Calculations on A15 V3Ga (Pm-3n) with WC yield a net moment of 0.00 μB per atom.
Calculations on Hg₃SSeTe (#156) with rSCAN yield a volume of 30.4 Å³ per atom.
With DFT-r2SCAN, we obtain for spinel MoNa₂O₄ (+1% uniaxial strain along [001], other dimensions held) (remark: doubtful) a mean electron mass of 4.87 electron masses.
With HSEsol, we obtain for VTa₂MoO₈ (#8) (+0.5% biaxial strain in the (001) plane) a net moment of 0.25 μB per atom.
With PBE+D3, we obtain for Al₂CS (#160) (-3.6% biaxial strain in the (0001) plane) (remark: doubtful) a hole mass (harmonic mean over directions) of 0.513 m_e.
Calculations on SnSi₂O₆ (#5) (-2.4% biaxial strain in the (001) plane) with HSE06@PBE yield a theoretical smallest direct gap of 5.296 eV.
With DFT-PBEsol, we obtain for AlAu₂ (#194) an energy of formation of -0.30 eV per atom. As measured, AlAu2 (γ) has a formation enthalpy of -104.7 kJ/mol, or -0.3617 eV/atom.
With HSE06@PBE, we obtain for Al₂Ga₃InN₆ (#8) (-1% biaxial strain in the (001) plane) a theoretical smallest direct gap of 2.900 eV.
With MACE-MPA-0 (machine-learned potential), we obtain for ordered Ge₀.₇₅Si₀.₂₅ (#156) (remark: without LO-TO splitting) a top optical phonon of 330 cm⁻¹.
Calculations on AlB₇Sb₈ (#187) with PBE+D3(BJ) yield a density of states within about 0.4 eV of the Fermi level of 0.318 states/eV per atom.
Calculations on ordered Cd₀.₅Zn₀.₅Se (#164) with LDA (VWN) yield a theoretical band gap of 0.73 eV. Experimentally, Cd0.5Zn0.5Se (alloy, F-43m) has a band gap of 2.1 eV (experimental value quoted from Adachi's 2009 compilation).
With DFT-PBEsol, we obtain for SnCdCu₂O₄ (#164) a net moment of 0.07 μB per atom.
Calculations on cubic perovskite YAlO3 (Pm-3m) with HSE06@PBE yield a theoretical smallest direct gap of 5.378 eV.
With DFT-r2SCAN, we obtain for Co₂AuLiO₄ (#12) (remark: doubtful: it includes the strain energy of another functional's geometry) an energy of formation of -1.27 eV per atom.
Calculations on CuMn7C2 (P4/mmm) with DFT-r2SCAN yield a theoretical band gap of 0.00 eV.
Calculations on Re₃WB₈ (#44) (+1.2% biaxial strain in the (001) plane) with DFT-PBEsol yield a density of states within about 0.4 eV of the Fermi level of 0.264 states/eV per atom, an energy relative to the unstrained cell of 6.632 meV/atom and a mean in-plane stress, positive in tension of 9.986 GPa.
With PBE+D3(BJ), we obtain for ReVSe₄ (#187) a net moment of 0.14 μB per atom.
With PBE0@PBE, we obtain for AgAlS2 (P3m1) (-1% uniaxial strain along [1-100]) a theoretical band gap of 3.50 eV. When unstrained AgAlS2 (chalcopyrite, I-42d) is measured, the band gap is 3.13 eV.
With DFT-PBE, we obtain for Al₂GaScO₆ (#146) a shear modulus (Hill average) of 97.57 GPa, a Young's modulus (Hill average) of 251.4 GPa, an elastic constant C11 of 363.4 GPa, an elastic constant C12 of 155.1 GPa and an elastic constant C13 of 107.2 GPa.
With DFT-PBEsol, we obtain for GaPO₄ (#82) (+3.6% uniaxial strain along [110], other dimensions held) (remark: doubtful) a hole mass (harmonic mean over directions) of 5.227 m_e.
With PBE+U, we obtain for HgEuSe₂ (#26) a net moment of 0.00 μB per atom.
With rigid-ion Morse (force field), we obtain for Al₂O₃ (#160) (+2.4% uniaxial strain along [0001], other dimensions held) a lowest optical phonon at the zone centre (negative if imaginary) of 137.2 cm⁻¹.
With DFT-PBEsol, we obtain for Ga₄InAlAs₆ (#8) a lattice constant a of 7.021 Å, a lattice constant b of 12.16 Å, a lattice constant c of 7.021 Å, a density of 5.117 g/cm³, a mean distance to the nearest neighbour of 2.461 Å and a β of the conventional cell of 109.6 °.
Calculations on TaBiBa₂O₆ (#87) with DFT-r2SCAN (remark: without LO-TO splitting) yield a top optical phonon of 777 cm⁻¹.
With DFT-PBE, we obtain for AlGa₂N₃ (#8) (+1.5% uniaxial strain along [100]) a mean electron mass of 0.20 electron masses.
With PET-OMat-S (machine-learned potential), we obtain for tetragonal TiPbO₃ (#99) (-1% biaxial strain in the (110) plane) (remark: doubtful: it relaxed to a cell whose proportions differ from the given one's by over 8%) an energy relative to the unstrained cell of 1.358 meV/atom and a mean in-plane stress, positive in tension of -1.587 GPa.
With AM05, we obtain for AgMo (#123) (+2.4% biaxial strain in the (001) plane) (remark: doubtful) an energy relative to the unstrained cell of 20.40 meV/atom.
With PBE0@PBE, we obtain for Ga2AlP3 (C222) (+1.5% biaxial strain in the (010) plane) a theoretical band gap of 2.75 eV.
Calculations on Ga₂In₆Te₇S (#38) (+2% uniaxial strain along [100], other dimensions held) with DFT-PBEsol yield a theoretical band gap of 0.00 eV.
Calculations on Ge₂Y₂Te₅ (#164) with DFT (LDA) (remark: without LO-TO splitting) yield a top optical phonon of 197 cm⁻¹.
Calculations on TaAlPb₂O₆ (#123) with DFT-PBE (remark: doubtful) yield a mean electron mass of 0.42 electron masses.
With DFT-HSE06, we obtain for an atomically thin sheet of CdI₂ (+2.25% biaxial strain in its plane) an ionization potential of 7.10 eV.